Calculated properties

tetragonal ordered Cd₀.₂₅Hg₀.₂₅Zn₀.₅Te (space group I4̄) / Stillinger-Weber (force field) / lowest q = 0 optical phonon frequency ν_opt (minus sign if imaginary) 68.68 cm-1
tetragonal ThNi₂Ge₂ (space group I4/mmm), +0.75% biaxial strain in the (001) plane / SevenNet-l3i5 (machine-learned potential) / lowest q = 0 optical phonon frequency ν_opt (minus sign if imaginary) -54.35 cm-1
hexagonal Ca₃Ag₃PBi₂ (space group P6̄) / DFT (LDA) / lowest q = 0 optical phonon frequency ν_opt (minus sign if imaginary) 51.87 cm-1
tetragonal ordered Hf₀.₅Zr₀.₅Se₂ (space group P4̄m2) / PET-OMAD-S (machine-learned potential) / lowest q = 0 optical phonon frequency ν_opt (minus sign if imaginary) -49.28 cm-1
W2GeSi3 (space group Cmmm), -1% uniaxial strain along [100] / DFT (PBEsol) / lowest q = 0 optical phonon frequency ν_opt (minus sign if imaginary) 120.7 cm-1
rhombohedral ordered PbS₀.₇₅Se₀.₂₅ (space group R3̄m), -2.4% uniaxial strain along [0001], other dimensions held / DFT (PBE) / lowest q = 0 optical phonon frequency ν_opt (minus sign if imaginary) 36.20 cm-1
willemite-II Si₃N₄ / GFN1-xTB (tight binding) / lowest q = 0 optical phonon frequency ν_opt (minus sign if imaginary) 234.2 cm-1
TaS₂, sheet / PET-OMAD-S (machine-learned potential) / lowest q = 0 optical phonon frequency ν_opt (minus sign if imaginary) 225.7 cm-1
cubic AgCl (space group F4̄3m), +1% uniaxial strain along [110] / DFT (PBE) / lowest q = 0 optical phonon frequency ν_opt (minus sign if imaginary) 117.4 cm-1
hexagonal ordered Ta₀.₅Nb₀.₅P (space group P6̄m2) / PET-OMat-S (machine-learned potential) / lowest q = 0 optical phonon frequency ν_opt (minus sign if imaginary) 107.0 cm-1
Sc2InN3 (space group P-3m1) / DFT (r2SCAN) / lowest q = 0 optical phonon frequency ν_opt (minus sign if imaginary) 79.94 cm-1 / ⟨ε∞⟩ 8.477 / n∞ (orientational average) 2.912
YGaO3 (space group P3m1) / DFT (PBE) / lowest q = 0 optical phonon frequency ν_opt (minus sign if imaginary) 90.23 cm-1
monoclinic SrC₂ / DFT (PBE) / lowest q = 0 optical phonon frequency ν_opt (minus sign if imaginary) 51.31 cm-1 / ⟨ε∞⟩ 3.536 / n∞ (orientational average) 1.881
rhombohedral CsAsF₆ (space group R3̄), on the lattice of CsSbF6 / DFT (PBE) / lowest q = 0 optical phonon frequency ν_opt (minus sign if imaginary) 25.27 cm-1
monoclinic ordered Mn₂Ga₀.₅Al₀.₅B₂ (space group C2/m) / SevenNet-0 (machine-learned potential) / lowest q = 0 optical phonon frequency ν_opt (minus sign if imaginary) 97.30 cm-1
rhombohedral ordered HgS₀.₂Se₀.₄Te₀.₄ (space group R3m) / DFT (PBEsol) / lowest q = 0 optical phonon frequency ν_opt (minus sign if imaginary) 16.49 cm-1
hexagonal ZnSe (space group P6₃mc), on the lattice of ZnS / DFT (PBE) / lowest q = 0 optical phonon frequency ν_opt (minus sign if imaginary) 30.74 cm-1 / ⟨ε∞⟩ 6.966 / n∞ (orientational average) 2.639 [measured: unstrained ZnSe (F-43m): electronic permittivity = 5.9, refractive index = 2.62 (average index)]
trigonal CuAl₅ (space group P3̄m1) / EAM (force field) / lowest q = 0 optical phonon frequency ν_opt (minus sign if imaginary) 25.88 cm-1
delafossite CuInO₂ (space group R3̄m) / DFT (LDA) / lowest q = 0 optical phonon frequency ν_opt (minus sign if imaginary) 128.9 cm-1
CuAlTe2 (space group P3m1) / SevenNet-0 (machine-learned potential) / lowest q = 0 optical phonon frequency ν_opt (minus sign if imaginary) 47.52 cm-1
trigonal ordered InP₀.₂₅As₀.₇₅ (space group P3m1) / DFT (LDA) / lowest q = 0 optical phonon frequency ν_opt (minus sign if imaginary) 35.89 cm-1
In2Ga2AlP5 (space group R3m) / PET-OMat-S (machine-learned potential) / lowest q = 0 optical phonon frequency ν_opt (minus sign if imaginary) 41.52 cm-1
rhombohedral ZnSiN₂ (space group R3m), -1.5% uniaxial strain along [11-20] / DFT (PBEsol) / lowest q = 0 optical phonon frequency ν_opt (minus sign if imaginary) 159.1 cm-1
cubic GeTiO₃ / DFT (PBEsol) / lowest q = 0 optical phonon frequency ν_opt (minus sign if imaginary) -239.6 cm-1 / ⟨ε∞⟩ 9.741 / n∞ (orientational average) 3.121 / birefringence n∥ − n⊥ relative to the optic axis 0.000